As measured, KO3V (Pbcm) has a = 5.176, b = 10.794, c = 5.68 Å (diffraction, on the paper's own axes).
Task: estimate the PBE+U result for KO₃V (Pbcm, no. 57).
Answer: a-axis lattice constant 5.374 Å, b lattice parameter 10.901 Å and length of lattice vector c 5.742 Å

Task: estimate the optB88-vdW result for C14 ScMn2 (P63/mmc).
Answer: V/N 13.8 Å³/atom

As measured, CsErZnTe3 (Cmcm) has a volume of 35.01 Å³/atom (153 K, diffraction).
Task: estimate the BLYP result for CsErZnTe3 (Cmcm).
Answer: V/N 40.4 Å³/atom

Task: estimate the r²SCAN+U+rVV10 result for scacchite (MnCl2) (R-3m).
Answer: site-resolved spin magnetic moment of Mn 4.50 μB

Task: estimate the PBE+D3 result for half-Heusler FeNbSb.
Answer: V/N 17.1 Å³/atom

Task: estimate the PET-OMATPES (a learned potential that was trained on r²SCAN), at its own relaxed structure and not DFT's result for Pd2HfGa (Fm-3m).
Answer: formation energy -0.75 eV per atom

Experimentally, Cu2ZnGeS4 (I-4) has a = 5.342, c = 10.51 Å (X-ray diffraction).
Q: What does LAK give for kesterite Cu2ZnGeS4 (I-4)?
A: The a-axis lattice constant is 5.402 Å and the length of lattice vector c is 10.670 Å.

In the lab, Fe3Si (Fm-3m) shows a C44 of 135 GPa (single crystal, 293 K, ultrasonic).
Q: What does PBE+D3 give for Fe₃Si (Fm-3m, no. 225)?
A: The C33 is 302 GPa, the C44 is 162 GPa and the C66 is 162 GPa.